Computed values

Br<sub>2</sub>Cd<sub>3</sub>Cl<sub>2</sub>F<sub>2</sub> in Fmmm, ε = +1% along [001], all other strain components zero | GGA-PBE | m<sub>e</sub>* 0.30 mₑ
Re2SSeTe2 in P3m1 | rev-vdW-DF2 | DOS near E<sub>F</sub> (about ±0.2 eV) 0.924 states/eV per atom
MoSnTe<sub>4</sub> in P2/m | LDA (remark: doubtful: it includes the strain energy of another functional's geometry) | formation enthalpy -0.08 eV/atom
rhombohedral K<sub>2</sub>O<sub>3</sub>Sn<sub>2</sub> | SevenNet-0 (machine-learned potential) (remark: without LO-TO splitting) | ω<sub>max</sub>(Γ) 624 cm⁻¹
Au<sub>2</sub>GeLi<sub>4</sub>Pb in R3m | r²SCAN | DOS near E<sub>F</sub> (about ±0.2 eV) 0.249 states/eV per atom
AlCNb<sub>2</sub> MAX phase, under an applied pressure of 6 GPa | GGA-PBE | theoretical band-gap energy 0.00 eV [lab value: AlCNb2 (P63/mmc) at ambient pressure: band gap = 0 eV (a metal, no gap)]
tetragonal HfO<sub>2</sub>, (110) in-plane biaxial strain of +2%, no out-of-plane cell relaxation | GGA-PBEsol | mean in-plane stress σ<sub>∥</sub> (positive = tensile) 8.694 GPa
KInHf2O6 in P4/mmm | r²SCAN | formation enthalpy -2.80 eV/atom